Calculations on Cu2Ta4O11 in C2/c with HSE06 yield a formation energy of -2.49 eV per atom.
Calculations on Ag2CdGeS4 in Pc with r²SCAN yield a formation energy of -0.45 eV per atom.
Calculations on Ba₂PtGa in R3m with r2SCAN+rVV10 yield a formation energy of -0.68 eV per atom.
Calculations on Sr₄Fe₃O₁₀ in I4/mmm with r²SCAN yield a formation energy of -2.39 eV per atom.
Calculations on MgSnAsP in I212121 with r2SCAN+rVV10 yield a formation energy of -0.40 eV per atom.
With r²SCAN, we obtain for ScMo₂O₆ in P4₂/mnm a formation energy of -2.55 eV per atom.
With HSE06, we obtain for rock-salt SrSe in Fm-3m a formation energy of -2.26 eV per atom. In the lab, it shows a formation enthalpy of -385.8 kJ/mol (298 K).
With r²SCAN, we obtain for Sr3Fe2O5 in Immm a formation energy of -2.39 eV per atom.
With r2SCAN+rVV10, we obtain for Li4Ce3Ge4 in Immm a formation energy of -0.70 eV per atom.
Calculations on G-phase Mg₆Ni₁₆Si₇ with r²SCAN yield a formation energy of -0.53 eV per atom.
With r2SCAN+rVV10, we obtain for half-Heusler ScNiSb in F-43m a formation energy of -0.98 eV per atom.
With r²SCAN, we obtain for iridarsenite (iridium diarsenide) in P2₁/c a formation energy of -0.56 eV per atom.
With r²SCAN, we obtain for La₃SnN₂ in Pmmn a formation energy of -1.30 eV per atom.
With r²SCAN, we obtain for Ag5TlIn7 in Imm2 a formation energy of -0.03 eV per atom.
Calculations on B20 osmium monosilicide with r2SCANh yield a formation energy of -0.46 eV per atom. As measured, OsSi (P213) has a formation enthalpy of -65.2 kJ/mol (298 K).
Calculations on TeSe₂O₆ in P2₁/c with r2SCAN+rVV10 yield a formation energy of -0.81 eV per atom.
Calculations on TiNi₆Zn in Cmmm with r²SCAN yield a formation energy of -0.21 eV per atom.
With r²SCAN, we obtain for SrCu₁₆Fe₇Sn₈Se₃₂ in I-42m a formation energy of -0.40 eV per atom.
Calculations on Zn2AlO2N in Cmc21 with HSE06 yield a formation energy of -1.56 eV per atom.
With HSE06+D3, we obtain for Pb₁₈TiSnO₂₂ in I4 (treated as non-magnetic) a formation energy of -1.21 eV per atom.
With r2SCAN+rVV10, we obtain for HfSe in P-6m2 a formation energy of -1.38 eV per atom.
With HSE06+D3, we obtain for Cu₂HgSiTe₂Se₂ in C2 a formation energy of -0.26 eV per atom.
With HSE06, we obtain for LiCuO in I4/mmm a formation energy of -1.26 eV per atom. Experimentally, LiCuO (I4/mmm) has a formation enthalpy of -391.1 kJ/mol, or -1.351 eV/atom (powder, 298 K, HCl solution calorimetry at room temperature).
Calculations on Na₂Ti₂Sb₂O in I4/mmm (treated as non-magnetic) with r2SCAN+rVV10 yield a formation energy of -1.25 eV per atom.